DFT results

1. As2K4Zn (R-3m, No. 166): DFT (PBEsol) cell parameter a 5.662 Å, c lattice constant 26.62 Å, crystal density 2.505 g/cm^3, average nearest-neighbour interatomic distance 2.886 Å, shortest interatomic distance 2.290 Å; vs measured: a = 5.753, c = 26.866 Å (293 K, diffraction)
2. As5Ga6Sb (R3, No. 146), Si-on-Ga substitution (site 3 of 4), 1 of 12 replaced: DFT (PBEsol) cell parameter a 7.025 Å, c lattice constant 19.90 Å, average distance from the dopant site to its 4 nearest neighbors 2.433 Å, ΔV_atom/V_atom 0.078 %
3. B2Co2Y (I4/mmm, No. 139), Mn-on-Co substitution, 1 of 10 replaced: DFT (PBEsol) cell parameter a 3.537 Å, c lattice constant 9.230 Å, average distance from the dopant site to its 4 nearest neighbors 1.979 Å, ΔV_atom/V_atom 1.066 %
4. C6Si5Sn (P3m1, No. 156), B-on-C substitution (site 6 of 6), 1 of 24 replaced: r2SCAN meta-GGA cell parameter a 3.165 Å, c lattice constant 15.67 Å, average distance from the dopant site to its 4 nearest neighbors 1.955 Å, ΔV_atom/V_atom 0.857 %
5. C54 titanium disilicide: DFT (PBEsol) cell parameter a 4.768 Å, unit cell dimension b 8.192 Å, c lattice constant 8.508 Å, crystal density 4.158 g/cm^3, average nearest-neighbour interatomic distance 2.526 Å, shortest interatomic distance 2.520 Å; vs measured: a = 4.8, b = 8.268, c = 8.552 Å (diffraction, on the paper's own axes), density = 4150 kg/m³ (orthorhombic)
6. AsGeSe, 2D sheet: r2SCAN meta-GGA cell parameter a 5.068 Å, unit cell dimension b 10.25 Å, thickness between the outermost atoms 3.380 Å
7. O8ScSi2Ta (I-4m2, No. 119), In-on-Si substitution (site 1 of 2), 1 of 6 replaced: r2SCAN meta-GGA cell parameter a 6.510 Å, c lattice constant 6.213 Å, average distance from the dopant site to its 4 nearest neighbors 1.956 Å, ΔV_atom/V_atom 5.533 %
8. ordered SnGe0.5Si1.5N4 (Imm2, No. 44), Ga-on-Si substitution (4-fold site), 1 of 6 replaced: DFT (PBE) cell parameter a 5.935 Å, unit cell dimension b 5.989 Å, c lattice constant 8.387 Å, average distance from the dopant site to its 4 nearest neighbors 2.005 Å, ΔV_atom/V_atom 2.187 %
9. ordered Mg0.5Zn0.5O (Pm, No. 6): DFT (PBEsol) cell parameter a 5.197 Å, unit cell dimension b 3.005 Å, c lattice constant 7.333 Å
10. InGaBi2 (R-3m), Ge substituting for In, 1 in 7: DFT (PBE) cell parameter a 4.269 Å, c lattice constant 22.00 Å, average distance from the dopant site to its 6 nearest neighbors 3.055 Å, ΔV_atom/V_atom -1.060 %
11. Ni3Te2 (P21/m, No. 11): DFT (PBEsol) cell parameter a 6.014 Å, unit cell dimension b 3.746 Å, c lattice constant 7.425 Å, crystal density 8.566 g/cm^3, average nearest-neighbour interatomic distance 2.510 Å, ∠(a, c) of the conventional cell 91.76 deg; vs measured: a = 7.538, b = 3.793, c = 6.088 Å (database entry of the structure in J. Alloys Compd. 376, on the paper's own axes)
12. Ge2Pd3PtSi2 (Pm, No. 6), Sn-on-Ge substitution (site 1 of 2), 12.5% Sn-doped: r2SCAN meta-GGA cell parameter a 5.718 Å, unit cell dimension b 3.577 Å, c lattice constant 6.185 Å, average distance from the dopant site to its 8 nearest neighbors 2.736 Å, ΔV_atom/V_atom 1.534 %
13. KCoO2 (Cmme): DFT-LDA cell parameter a 5.214 Å, unit cell dimension b 5.217 Å, c lattice constant 7.727 Å
14. Ga2AlInO6 (R3), Pb substituting for In, 1 in 4: DFT (PBEsol) cell parameter a 5.118 Å, c lattice constant 13.48 Å, average distance from the dopant site to its 6 nearest neighbors 2.318 Å, ΔV_atom/V_atom 1.206 %
15. PdNiGe2 (Pmn21): DFT (PBE) cell parameter a 3.567 Å, unit cell dimension b 5.618 Å, c lattice constant 6.085 Å, crystal density 8.454 g/cm^3, average nearest-neighbour interatomic distance 2.438 Å, shortest interatomic distance 2.428 Å
16. Co2Ni3Si10 (C2/m, No. 12), Fe-on-Ni substitution (site 2 of 2), 1 of 6 replaced: DFT (PBE) cell parameter a 6.599 Å, unit cell dimension b 19.01 Å, c lattice constant 3.807 Å, average distance from the dopant site to its 8 nearest neighbors 2.311 Å, ΔV_atom/V_atom -0.442 %
17. Si2Sn (P3m1, No. 156), Al-on-Si substitution (site 1 of 8), 4.17% Al-doped: DFT (PBEsol) cell parameter a 4.104 Å, c lattice constant 20.25 Å, average distance from the dopant site to its 4 nearest neighbors 2.555 Å, ΔV_atom/V_atom 0.423 %
18. Cd5SeTe4 (R3m), Sb substituting for Te (site 4 of 4), 8.33% Sb: DFT (PBE) cell parameter a 4.610 Å, c lattice constant 56.72 Å, average distance from the dopant site to its 4 nearest neighbors 2.792 Å, ΔV_atom/V_atom -0.267 %
19. Si5C4Ge (Cm), B substituting for C (site 3 of 4), 1 in 12: r2SCAN meta-GGA cell parameter a 10.86 Å, unit cell dimension b 3.162 Å, c lattice constant 8.049 Å, average distance from the dopant site to its 4 nearest neighbors 1.965 Å, ΔV_atom/V_atom 1.317 %
20. Cd6S5Te (P3m1): DFT (PBEsol) cell parameter a 4.187 Å, c lattice constant 20.56 Å
21. GeSi10Sn (Cm, No. 8), Al-on-Si substitution (site 1 of 10), 1 of 30 replaced: r2SCAN meta-GGA cell parameter a 14.58 Å, unit cell dimension b 3.901 Å, c lattice constant 9.415 Å, average distance from the dopant site to its 4 nearest neighbors 2.432 Å, ΔV_atom/V_atom 0.540 %
22. AuIrMo6 (Pm-3, No. 200), Pt-on-Au substitution, 1 of 4 replaced: DFT (PBE) cell parameter a 5.017 Å, average distance from the dopant site to its 12 nearest neighbors 2.799 Å, ΔV_atom/V_atom -0.441 %
23. C2SiTi (P63mc, No. 186): DFT (PBE) cell parameter a 3.192 Å, c lattice constant 10.73 Å, crystal density 3.507 g/cm^3, average nearest-neighbour interatomic distance 1.940 Å, shortest interatomic distance 1.912 Å
24. ordered Cd0.75Hg0.25Te (P-43m, No. 215), S-on-Te substitution, 1 of 16 replaced: DFT (PBEsol) cell parameter a 6.457 Å, average distance from the dopant site to its 4 nearest neighbors 2.577 Å, ΔV_atom/V_atom -1.869 %
25. high-temperature lanthanum orthoborate: DFT (PBE) cell parameter a 4.189 Å, unit cell dimension b 5.129 Å, c lattice constant 6.429 Å, crystal density 5.009 g/cm^3, average nearest-neighbour interatomic distance 1.587 Å, ∠(a, c) of the conventional cell 108.4 deg; vs measured: a = 6.348, b = 5.084, c = 4.186 Å (diffraction, on the paper's own axes), density = 5.12 g/cm³ (high-temperature monoclinic, X-ray density)
26. HfRu2Sc (P4/mmm, No. 123): DFT (PBE) cell parameter a 3.229 Å, c lattice constant 6.452 Å, crystal density 10.51 g/cm^3, average nearest-neighbour interatomic distance 2.788 Å, shortest interatomic distance 2.781 Å
27. Co3Fe2Ni3 (P4mm, No. 99), Zn-on-Ni substitution (next to 4 Co, 4 Fe and 4 Ni), 8.33% Zn-doped: DFT (PBEsol) cell parameter a 3.504 Å, c lattice constant 6.930 Å, average distance from the dopant site to its 12 nearest neighbors 2.498 Å, ΔV_atom/V_atom 0.547 %
28. CoSb3 (Im-3), Ru substituting for Co, 12.5% Ru: r2SCAN meta-GGA cell parameter a 9.089 Å, average distance from the dopant site to its 6 nearest neighbors 2.589 Å, ΔV_atom/V_atom 1.233 %
29. ordered W0.25Mo0.75Se1.75Te0.25 (P1, No. 1), S-on-Se substitution (site 1 of 7), 1 of 14 replaced: PBE+D3(BJ) cell parameter a 3.297 Å, unit cell dimension b 5.706 Å, c lattice constant 13.29 Å, average distance from the dopant site to its 3 nearest neighbors 2.409 Å, ΔV_atom/V_atom -0.728 %
30. thortveitite-type In2Ge2O7 (C2/m): DFT (PBEsol) cell parameter a 6.646 Å, unit cell dimension b 8.847 Å, c lattice constant 4.956 Å; vs measured: a = 6.647, b = 8.773, c = 4.918 Å (300 K, X-ray diffraction, on the paper's own axes)
31. CNNbTa (P3m1, No. 156), S-on-N substitution, 1 of 9 replaced: DFT (PBEsol) cell parameter a 2.999 Å, c lattice constant 5.758 Å, average distance from the dopant site to its 6 nearest neighbors 2.370 Å, ΔV_atom/V_atom 2.379 %
32. C6Hf5Nb (P-3m1, No. 164): r2SCAN meta-GGA cell parameter a 3.260 Å, c lattice constant 15.99 Å